Simulation summary

According to DFT (PBEsol), germanium substituting for aluminum (site 2 of 2) in Al3CuIr2Ru2 (space group #119) (Ge doping level: 8.33%) (remark: doubtful) has a density of states within about 0.4 eV of the Fermi level of 0.700 states/eV per atom.
At the r2SCAN+D3(BJ)-ATM level, a neutral native iodine interstitial in CsIO3 (space group #160) (35-site supercell, all Δμ = 0 relative to the elemental phases) (remark: doubtful: it includes the strain energy of another functional's geometry) shows a formation energy of 2.93 eV.
According to WC, the B1 BiY(001) surface (film thickness 15.6 Å) (remark: doubtful: it includes the strain energy of another functional's geometry) has a surface energy of 0.59 J/m².
At the MACE-MPA-0 (machine-learned potential) level, Pb substituting for Zr (next to 6 N) in Zr3CN2 (space group P-3m1) (1 in 12) shows a substitution energy of 6.14 eV.
At the DFT (PBEsol) level, a neutral aluminum vacancy in AlLi (space group #141) (biaxial ε_∥ = -0.75% on (001), 32 atoms/cell) (remark: doubtful: the k-mesh, or the interpolation on it, may be too coarse) shows a density of states within about 0.4 eV of the Fermi level of 0.189 states/eV per atom.
According to DFT (PBEsol), the PdP2(001) surface (space group #15) (film thickness 7.5 Å) has a theoretical band gap of 0.00 eV. In experiments on bulk PdP2 (C2/c), the band gap is 0.65 eV.
According to HSEsol, the SnSi2(100) surface (space group #141) (4.1 Å film with H-terminated surfaces) has an electron affinity of 3.16 eV.
At the DFT (PBEsol) level, ZnMg2O3 (space group #12) shows a formation energy of -2.35 eV per atom.
According to DFT (PBE), the CuZrSiAs(100) surface (space group #129) (film thickness 5.5 Å) has a work function of 4.54 eV.
At the DFT (PBEsol) level, w-BN (space group #186) shows a mean electronic relative permittivity of 4.644, a long-wavelength refractive index (mean over directions) of 2.155 and a birefringence (extraordinary less ordinary index) of 0.037. In experiments on BN (cubic), the electronic permittivity is 4.5 (polycrystal, 298 K, hot-pressed compact of crystallites, infrared reflectivity oscillator analysis). In experiments on BN (hexagonal layered (hBN), P63/mmc), the size of the birefringence is 0.9 (single crystal, at 250 nm, optically negative, imaging spectroscopic ellipsometry). In experiments on BN (zincblende, F-43m), the refractive index is 2.1 (300 K).
At the PET-OMat-S (machine-learned potential) level, the (100) surface of PdNiGe (space group Pmn21) (5.9 Å film) shows a surface energy of 1.30 J/m².
At the DFT (PBE) level, the V2CaO6(010) surface (space group #12) (film thickness 5.5 Å) shows an electron affinity of 4.69 eV.
At the DFT (PBEsol) level, the hcp Ni(0001) surface (film thickness 4.0 Å) shows a density of states within about 0.2 eV of the Fermi level of 1.902 states/eV per atom, a spin polarisation near the Fermi level of -81.78 % and a largest spin moment on one atom of 0.752 μB.
According to PBE+D3(BJ), an atomically thin sheet of SnHfZr2Te8 (space group #10) (2 ML) has a work function of 5.07 eV.
According to Stillinger-Weber (force field), Cd10SeSTe8 (space group Cm) has a volume of 32.3 Å³ per atom.
According to PBEsol0, nitrogen substituting for oxygen (site 4 of 4) in ScLuSi2O7 (space group #5) (site fraction 1/21) (remark: doubtful) has a theoretical widest gap near the Fermi level of 3.910 eV.
According to r2SCAN meta-GGA, PtNi2CoHf2Si4 (space group #8) (remark: doubtful: it includes the strain energy of another functional's geometry) has a formation energy of -0.76 eV per atom.
At the HSE06@PBE level, AlGa2As3 (space group #156) shows a theoretical smallest direct gap of 1.530 eV.
At the DFT (PBEsol) level, titanium substituting for molybdenum in ordered W0.5Mo0.5N (space group #156) (site fraction 1/9) shows a substitution energy of -1.97 eV.
According to r2SCAN+D4, an atomically thin sheet of ordered Al0.25In0.75Se (space group #1) (4 ML) (remark: doubtful) has an ionization energy of 5.59 eV.
According to LDA+U, an atomically thin sheet of VBr3 (space group #148) (2 ML) has a magnetic moment of 0.50 μB per atom.
According to r2SCAN+rVV10, the (110) surface of chalcopyrite BeSnAs2 (space group I-42d) (15.8 Å film) has a theoretical band gap of 0.57 eV.
According to revPBE, isoferroplatinum (FePt3) has a largest spin moment on one atom of 3.308 μB. Experimentally, it has an ordered moment of 3.3 μB (for Fe).
At the rev-vdW-DF2 level, an atomically thin sheet of alpha-GeSe (4 ML) shows a mean distance to the nearest neighbour of 2.576 Å, a height between the outermost atoms of 19.13 Å and a mean spacing of the layers of 5.492 Å.
According to PET-OMAD-S (machine-learned potential), the ordered Si0.5Ge0.5O2(010) surface (space group #65) (film thickness 9.3 Å) has a surface energy of 1.19 J/m².
According to DFT (PBEsol), a sheet of HfZrSnS6 (remark: doubtful: the cell and its end members may not have kept one structure) has an energy of mixing from Hf2ZrS6 and ZrSn2S6 as such sheets of 21.05 meV/atom.
According to DFT (PBE), silicon substituting for gallium in ordered In0.5Ga0.5N (space group #115) (-2% (001) epitaxial strain, dopant fraction 1/8) (remark: doubtful) has a substitution energy of -1.05 eV.
At the DFT (PBEsol) level, ordered CdS0.2Te0.8 (space group #8) shows a volume of 31.9 Å³ per atom.
According to DFT-LDA, an atomically thin sheet of MoSeTe (space group #160) (1 ML) (remark: doubtful) has an electron affinity of 4.20 eV.
According to DFT (PBEsol), In4PAs2Sb (space group #25) has a volume of 29.0 Å³ per atom.
At the SevenNet-l3i5 (machine-learned potential) level, GaInAl2Te3Se (space group #71) shows an elastic Debye temperature of 237.6 K.
At the DFT (PBEsol) level, Zn2HgCd2Se4S (space group #8) shows a volume of 25.7 Å³ per atom.